Computed values

| Crystal | Space group | System | Functional | Calculated lowest direct band-gap energy E<sub>dir</sub> [eV] | measured |
|---|---|---|---|---|---|
| MgS (magnesium sulfide) | - | (001)-oriented film, ~10 Å thick, outermost Mg replaced by Ca | HSE06@PBE | 3.901 | - |
| CaGaGeH | P3m1 | - | HSE06@PBE | 1.338 | - |
| quartz-type germanium dioxide(0001) slab | - | 11.3 Å thick | DFT-PBE | 3.186 | bulk GeO2 (hexagonal, quartz type, P3121): band gap = 6.6 eV |
| tetragonal LaOBiS<sub>2</sub> | - | two-dimensional crystal, 2-layer stack | PBE+D3(BJ) | 0.658 | LaOBiS2 (P4/nmm): optical gap = 1.0 eV (from a Tauc plot that assumes a direct transition, at an unstated temperature, by diffuse reflectance, on a powder) |